First-principles data

DFT-r2SCAN predicts that Hf<sub>2</sub>LaN<sub>3</sub> (P6<sub>3</sub>mc, #186) has a calculated density of 11.15 g/cm³, a formation energy ΔE<sub>cp</sub> relative to the most competing phases of 75 meV/atom, a cohesive energy of 6.94 eV atom⁻¹ and a DOS at E<sub>F</sub> of 0.25 per eV per atom. DFT-HSE06 gives HfBaNaSbO<sub>6</sub> (P4<sub>2</sub>/mmc, #131) a calculated minimum direct energy gap of 5.36 eV, a calculated density of 6.95 g/cm³ and a formation energy ΔE<sub>cp</sub> relative to the most competing phases of 22 meV/atom. r2SCAN+rVV10 gives Cu3Al5As2Se6 (I213) a calculated density of 4.54 g/cm³, a formation energy ΔE<sub>cp</sub> relative to the most competing phases of -2 meV/atom and a cohesive energy of 4.05 eV atom⁻¹. DFT-r2SCAN gives Au5Al6O12 (Amm2) a calculated E<sub>gap</sub> of 0.13 eV. DFT-r2SCAN predicts that Rb2Ir2PtGe3 (P-42m) has a formation enthalpy of -0.41 eV atom⁻¹. DFT-r2SCAN predicts that lithium selenoindate (Fd-3m, #227) has a formation enthalpy of -0.98 eV atom⁻¹. RPBE predicts that the (001) surface plane of CoGeTe (Pbca, #61) has a DFT-RPBE adsorption energy E<sub>ads</sub> of C of 3.42 eV, a DFT-RPBE CH<sub>3</sub> adsorption energy of 1.29 eV and a C adsorption energy minus CH<sub>3</sub> adsorption energy (RPBE) of 2.13 eV. an estimate of Ce³⁺'s light (PBEsol ΔSCF and a learned potential's force constants) gives NaBa2La(CN2)4 (P422) an estimated Ce³⁺ Stokes shift of 0.45 eV and an est. emission FWHM per band (Ce³⁺ doublet, 300 K) of 284 meV. DFT-HSE06 gives Th<sub>2</sub>B<sub>2</sub>O<sub>7</sub> (P-1, #2) a total magnetic moment per atom of 0.00 μB per atom. r2SCAN+rVV10 predicts that VSbS3 (R-3) has a calculated density of 4.03 g/cm³, a formation energy ΔE<sub>cp</sub> relative to the most competing phases of 113 meV/atom and a cohesive energy of 4.08 eV atom⁻¹. DFT-r2SCAN predicts that PdRuY<sub>2</sub> (P4/mmm, #123) has a minimum site-exchange energy of two unlike atoms of 0.62 eV. RPBE predicts that Ta7PtB8 (Pmmn) (compare: mixture) has a RPBE equilibrium volume of 11.38 A^3/atom and a formation energy computed using the RPBE functional of -0.771 eV atom⁻¹. DFT-r2SCAN predicts that Pt<sub>3</sub>Ni<sub>2</sub> (P-1, #2) has a largest local moment of 1.05 Bohr magnetons, a magnetization of 0.49 T, an abs((N_↑ − N_↓)/(N_↑ + N_↓)) at E<sub>F</sub> of 58 % and an energetic preference for ferromagnetism over the lowest-lying alternative ordering of 33 meV per magnetic atom. a fit to the RPA's screening (on r2SCAN's bands) gives Li2HgSiO4 (Pc) a screening parameter μ of 1.35 Å⁻¹. r2SCAN+rVV10 predicts that ZrIn<sub>4</sub>Se<sub>2</sub>S<sub>6</sub> (R3m, #160) has a rigidity modulus of 22 GPa and an elastic modulus of 59 GPa. DFT-r2SCAN gives the (120) surface of HfZr2S (P42/n) a surface energy of 1.71 J m⁻². r2SCAN+rVV10 predicts that Bi2MoO5Cl2 (P2/c) has a B<sub>0</sub> of 41 GPa. DFT-r2SCAN gives a neutral O vacancy in CuPdVO6 (P-421m) a vacancy-induced change in total magnetic moment of 1.24 Bohr magnetons. DFT-r2SCAN predicts that CeTm2Co (Pnma) has an average formation energy E<sub>f</sub> for a vacancy set of 1.88 eV. DFT-r2SCAN predicts that the (100) surface plane of CsGe (P-43n, #218) has an E<sub>vac</sub> − E<sub>VBM</sub> of 2.44 eV. DFT-r2SCAN gives WTaCN (Cm, #8) a total magnetic moment per atom of 0.00 μB per atom. DFT-PBEsol gives AlCuAu<sub>2</sub> (Pmm2, #25) a calculated density of 13.43 g/cm³, a formation energy ΔE<sub>cp</sub> relative to the most competing phases of 25 meV/atom and a DOS at E<sub>F</sub> of 0.28 per eV per atom. r2SCAN+D4 predicts that discandium carbide (R-3m, #166) has a calculated E<sub>gap</sub> of 0.00 eV. DFT-r2SCAN gives SrBeSbH (P3m1) a volume per atom of 19.2 A^3/atom.